Simulation summary

We ran rev-vdW-DF2 on trigonal tin tungsten molybdenum sulfide (Sn2WMoS8) in P3m1, trigonal (-1% uniaxial strain along [1-100]) and found that its a-axis lattice constant is 3.361 Å, its shortest Mo–neighbor distance in the first coordination shell is 2.453 Å and its longest center-to-vertex distance in the Mo coordination polyhedron is 2.467 Å.
We ran DFT (r2SCAN) on rhombohedral La-Pt-Cu-Ga compound LaPt4CuGa2 in R-3m, rhombohedral and found that its a-axis lattice constant is 4.254 Å, its unit cell dimension c is 26.71 Å, its mass per unit volume is 13.35 g/cm^3 and its mean nearest-neighbour distance is 2.626 Å.
When RhAlCu2 in Pmm2 (-2% biaxial strain in the (001) plane) is calculated with DFT (r2SCAN), the a-axis lattice constant is 2.676 Å, the lattice constant b is 8.051 Å, the unit cell dimension c is 4.669 Å, the mass per unit volume is 8.484 g/cm^3, the mean nearest-neighbour distance is 2.494 Å and the shortest Rh–neighbor distance in the first coordination shell is 2.519 Å.
When PdNi6Au2In3 in P3m1 is calculated with DFT (PBEsol), the a-axis lattice constant is 4.249 Å, the unit cell dimension c is 10.96 Å, the mass per unit volume is 11.59 g/cm^3 and the mean nearest-neighbour distance is 2.515 Å.
We ran DFT (r2SCAN) on gamma''-Ni3Nb (+0.75% biaxial strain in the (001) plane) and found that its a-axis lattice constant is 3.632 Å, its unit cell dimension c is 7.359 Å, its mass per unit volume is 9.202 g/cm^3, its mean nearest-neighbour distance is 2.568 Å, its shortest Ni–neighbor distance in the first coordination shell is 2.568 Å and its longest center-to-vertex distance in the Ni coordination polyhedron is 2.585 Å. In the lab, unstrained Ni3Nb (I4/mmm) shows a = 3.62, c = 7.41 Å (diffraction).
We ran DFT (PBEsol) on hexagonal titanium manganese arsenide (TiMnAs) in P-62m, hexagonal (spins parallel) and found that its a-axis lattice constant is 6.292 Å, its unit cell dimension c is 3.505 Å, its mass per unit volume is 7.368 g/cm^3 and its mean nearest-neighbour distance is 2.437 Å.
When rhombohedral strontium copper fluoride (SrCu6F8) in R-3, rhombohedral is calculated with DFT (r2SCAN), the a-axis lattice constant is 8.540 Å, the unit cell dimension c is 8.838 Å, the mass per unit volume is 5.540 g/cm^3, the mean nearest-neighbour distance is 2.006 Å, the shortest Cu–neighbor distance in the first coordination shell is 1.962 Å and the longest center-to-vertex distance in the Cu coordination polyhedron is 2.159 Å.
We ran DFT (r2SCAN) on Fe3Au8 in C2/m (no spin) and found that its a-axis lattice constant is 8.796 Å, its lattice constant b is 4.061 Å, its unit cell dimension c is 10.11 Å, its mass per unit volume is 16.68 g/cm^3 and its mean nearest-neighbour distance is 2.630 Å.
We ran DFT (PBEsol) on orthorhombic cobalt platinum nickel silicide (CoPtNiSi3) in Pmm2, orthorhombic and found that its a-axis lattice constant is 3.741 Å, its lattice constant b is 3.782 Å, its unit cell dimension c is 5.687 Å, its mass per unit volume is 8.193 g/cm^3 and its mean nearest-neighbour distance is 2.318 Å.
When rocksalt CdTe in Fm-3m, cubic is calculated with DFT (r2SCAN), the a-axis lattice constant is 6.084 Å, the mass per unit volume is 7.078 g/cm^3, the mean nearest-neighbour distance is 3.042 Å, the shortest Cd–neighbor distance in the first coordination shell is 3.042 Å and the longest center-to-vertex distance in the Cd coordination polyhedron is 3.042 Å. Experimentally, CdTe (cubic, F-43m) has a density of 5.87 g/cm³ (300 K).
When Ga2B2As3Sb in P3m1 is calculated with DFT (r2SCAN), the a-axis lattice constant is 3.746 Å, the unit cell dimension c is 12.72 Å, the mass per unit volume is 5.455 g/cm^3, the mean nearest-neighbour distance is 2.240 Å, the shortest Sb–neighbor distance in the first coordination shell is 2.507 Å and the longest center-to-vertex distance in the Sb coordination polyhedron is 2.611 Å.
When Y2NiAl4Ge2 in I4/mmm (-3.6% biaxial strain in the (110) plane) is calculated with DFT (r2SCAN), the a-axis lattice constant is 4.094 Å, the unit cell dimension c is 18.61 Å, the mass per unit volume is 5.221 g/cm^3, the mean nearest-neighbour distance is 2.564 Å, the shortest Al–neighbor distance in the first coordination shell is 2.406 Å and the longest center-to-vertex distance in the Al coordination polyhedron is 3.008 Å. When unstrained Y2NiAl4Ge2 (I4/mmm) is measured, a = 4.137 Å (polycrystal, powder XRD).